Computed values

## GeSb (Fm-3m, cubic)
r2SCAN results
density of states at the Fermi level: 0.473 states/eV per atom
mean Fermi velocity: 14.71 10⁵ m/s

## N4Nb3V (R-3m, rhombohedral)
r2SCAN results
volume: 10.2 Å³ per atom

## In2GaSbAs2 (Imm2)
SevenNet-0 (machine-learned potential) results
volume: 29.7 Å³ per atom

## InMn3SbTi3 (Amm2, orthorhombic), (001) biaxial strain, ε = +1.6%
PBEsol results
remark: doubtful
volume: 15.7 Å³ per atom

## CoMnNiPt (Pmmm, orthorhombic)
LDA results
density of states at the Fermi level: 1.066 states/eV per atom
mean Fermi velocity: 2.773 10⁵ m/s
spin polarisation near the Fermi level: 40.44 %
largest spin moment on one atom: 2.595 μB

## O10SbTa3 (Pmm2, orthorhombic), uniaxially strained by +1.2% along [001]
PBEsol results
longest distance from O to its first shell of neighbours: 2.244 Å
mean transverse strain: -0.331 %

## AlCoCu2 (P4mm, tetragonal)
PBEsol results
density of states within about 0.2 eV of the Fermi level: 0.508 states/eV per atom
mean Fermi velocity: 3.628 10⁵ m/s
spin polarisation near the Fermi level: 10.35 %
largest spin moment on one atom: 0.223 μB

## MoN5Ti4 (C2/m, monoclinic)
PET-OMAD-S (machine-learned potential) results
volume: 9.4 Å³ per atom

## Al2O5Zn2 (P63/mmc, hexagonal), (10-10) biaxial strain, ε = -3%
SevenNet-l3i5 (machine-learned potential) results
energy relative to the unstrained cell: 15.66 meV/atom
mean in-plane stress, positive in tension: -7.867 GPa

## ordered TaGe0.5Sn0.5 (P3m1, trigonal)
PBE results
density of states within about 0.2 eV of the Fermi level: 1.320 states/eV per atom
mean Fermi velocity: 3.166 10⁵ m/s

## ordered GeBi2Se1.5Te2.5 (R3m, rhombohedral)
rev-vdW-DF2 results
volume: 29.4 Å³ per atom

## ordered ZnSe0.5S0.5 (P-4m2, tetragonal)
GW (G₀W₀@PBE) results
theoretical smallest direct gap: 2.671 eV

## Sr2HfSnO6 (I4/m), -1% uniaxial strain along [110]
PBE results
lattice constant c: 8.325 Å
density: 6.871 g/cm³
mean distance to the nearest neighbour: 2.183 Å
shortest distance from Sr to its first shell of neighbours: 2.629 Å
longest distance from Sr to its first shell of neighbours: 2.873 Å
mean transverse strain: 0.209 %

## HfZrTiN3 (P3m1)
PET-MAD-S 1.6 (machine-learned potential) results
bulk modulus: 222 GPa

## AlInN3Y (Amm2, orthorhombic)
PBEsol results
density: 6.131 g/cm³
mean distance to the nearest neighbour: 2.141 Å
lattice constant a: 4.530 Å
lattice constant b: 4.575 Å
lattice constant c: 14.26 Å
mean distance from the In site to its first shell of neighbours: 2.315 Å

## Cd3Mg3S4Se2 (Cm, monoclinic)
PBEsol results
shortest distance from Se to its first shell of neighbours: 2.700 Å
longest distance from Se to its first shell of neighbours: 2.783 Å

## umangite (Cu3Se2), (001) biaxial strain, ε = +2%
LDA results
density of states within about 0.2 eV of the Fermi level: 0.821 states/eV per atom

## orthorhombic tridymite (O2Si) (C2221, orthorhombic), (001) biaxial strain, ε = +2%
BKS (force field) results
remark: without LO-TO splitting
highest zone-center phonon frequency: 1268 cm⁻¹
lab value: unstrained O2Si (P42/mnm): highest zone-centre phonon 966.2 cm⁻¹ (Raman)

## Ag3Cu2NiSn2 (Pmm2, orthorhombic), (001) biaxial strain, ε = -0.75%
PBEsol results
volume: 15.7 Å³ per atom

## GaTaC2 (P63mc)
PBEsol results
mean electron effective mass: 0.57 electron masses

## ordered Ba0.5Ca0.5NbO3 (P4/mmm, tetragonal)
SevenNet-l3i5 (machine-learned potential) results
bulk modulus: 168 GPa

## zinc-blende AlAs (F-43m, cubic), (111) biaxial strain, ε = -1%
GW (G₀W₀@PBE) results
theoretical smallest direct gap: 2.807 eV
lab value: unstrained AlAs (zinc blende, F-43m): smallest direct gap 3.03 eV (300 K)

## CdSb2Ti (R3m, rhombohedral)
PET-OMAD-S (machine-learned potential) results
elastic constant C11: 73.94 GPa
elastic constant C12: 73.37 GPa
elastic constant C13: 5.87 GPa
elastic constant C33: 67.48 GPa
elastic constant C44: 3.46 GPa

## Mn2Nb2ScTa (Imm2, orthorhombic)
PET-OMAD-S (machine-learned potential) results
volume: 15.9 Å³ per atom